Calculated properties

## ordered Hf0.5Ti0.5Ge0.5Si1.5 (C2, No. 5)
GGA-PBE results
remark: doubtful: it includes the strain energy of another functional's geometry
heat of formation: -0.46 eV per atom

## Ta2WPtGe4 (Pm, No. 6)
GGA-PBE results
heat of formation: 0.06 eV per atom

## Cs3P2Br7Cl2 (Cm, No. 8)
SevenNet-0 (machine-learned potential) results
heat of formation: -1.15 eV per atom

## SnS2 (Fd-3m, No. 227)
WC results
remark: doubtful: it includes the strain energy of another functional's geometry
heat of formation: -0.43 eV per atom
experimental value: SnS2 (P-3m1): formation enthalpy = -167 kJ/mol (298 K)

## wurtzite AlSb (P63mc)
rSCAN results
heat of formation: -0.27 eV per atom
experimental value: AlSb (zincblende, F-43m): formation enthalpy = -50.2 kJ/mol (300 K)

## NbW3O8 (C222, No. 21)
LDA results
heat of formation: -2.40 eV per atom

## Al5GaSe6, sheet
GGA-PBE results
heat of formation: -0.70 eV per atom

## Hf3Nb5C5N3 (Amm2, No. 38)
PET-MAD-S 1.6 (machine-learned potential) results
heat of formation: -1.13 eV per atom

## GaAl2P2As (Cm)
GGA-PBEsol results
heat of formation: -0.47 eV per atom

## Ga2AlAs2Sb (I-4m2, No. 119)
PET-OMat-S+D3(BJ) (machine-learned potential) results
heat of formation: -0.24 eV per atom

## TiSnS2Se2 (Cm, No. 8)
LDA results
remark: doubtful: it includes the strain energy of another functional's geometry
heat of formation: -0.79 eV per atom

## hexagonal La2O3
RPBE+D3 results
remark: doubtful: it includes the strain energy of another functional's geometry
heat of formation: -3.36 eV per atom
experimental value: formation enthalpy = -1793.7 kJ/mol (A-type hexagonal)

## ZrSn3S8 (R-3m, No. 166)
LAK results
remark: doubtful: it includes the strain energy of another functional's geometry
heat of formation: -0.78 eV per atom

## Y6TaNbO14 (C2/m)
GGA-PBEsol results
heat of formation: -3.48 eV per atom

## AuCuIn2 (P-3m1)
GGA-PBEsol results
heat of formation: -0.12 eV per atom

## Ta2Ga3 (P4/m, No. 83)
GGA-PBEsol results
heat of formation: -0.19 eV per atom

## VNbCN (P3m1, No. 156)
SevenNet-0 (machine-learned potential) results
heat of formation: -0.55 eV per atom

## InGaAs2 (Amm2)
PET-OMAD-S+D3(BJ) (machine-learned potential) results
heat of formation: -0.18 eV per atom

## zinc-blende Sn0.5Ge0.5
MACE-MPA-0 (machine-learned potential) results
heat of formation: 0.02 eV per atom

## ordered Hf0.5Ti0.5O2 (P2_12_12, No. 18)
rev-vdW-DF2 results
remark: doubtful: it includes the strain energy of another functional's geometry
heat of formation: -3.49 eV per atom
experimental value: HfTiO4 (orthorhombic alpha-PbO2 type, disordered, Pbcn): formation enthalpy = -2034 kJ/mol (powder, 298 K, oxide-melt solution calorimetry with tabulated oxide enthalpies)

## ScYO3 (Cm)
r2SCAN+D3(BJ) results
remark: doubtful: it includes the strain energy of another functional's geometry
heat of formation: -3.77 eV per atom

## BiSbS3 (C2/m, No. 12), sheet, 1 layer
PBE+D3(BJ) results
heat of formation: -0.30 eV per atom

## Mg2Bi3SbO12 (Cmm2, No. 35)
SevenNet-l3i5 (machine-learned potential) results
heat of formation: -1.37 eV per atom

## ScAl4InN6 (C2/m)
GGA-PBEsol results
heat of formation: -1.12 eV per atom

## CsCl-type AlRu
GGA-PBE results
heat of formation: -0.64 eV per atom
experimental value: formation enthalpy = -0.64 eV/atom

## 3R-InSe
LDA results
remark: doubtful: it includes the strain energy of another functional's geometry
heat of formation: -0.46 eV per atom
experimental value: formation enthalpy = -118 kJ/mol (rhombohedral, 298 K)

## Pb3SnO4 (Pm, No. 6)
LDA results
remark: doubtful: it includes the strain energy of another functional's geometry
heat of formation: -1.39 eV per atom

## ordered ScAuSn0.75Ge0.25 (P-43m, No. 215)
r²SCAN results
heat of formation: -0.84 eV per atom

## W4NbMoC6 (Cm, No. 8)
SCAN results
remark: doubtful: it includes the strain energy of another functional's geometry
heat of formation: -0.13 eV per atom

## NaPd2O3 (R-3m)
MACE-MPA-0 (machine-learned potential) results
heat of formation: -0.89 eV per atom

## MnCoSn2 (Fm-3m, No. 225)
MACE-MPA-0 (machine-learned potential) results
remark: not the ground state
heat of formation: 0.24 eV per atom

## SnSe2 (Fd-3m)
GGA-PBE results
heat of formation: -0.33 eV per atom
experimental value: SnSe2 (P-3m1): formation enthalpy = -0.4308 eV/atom (298 K)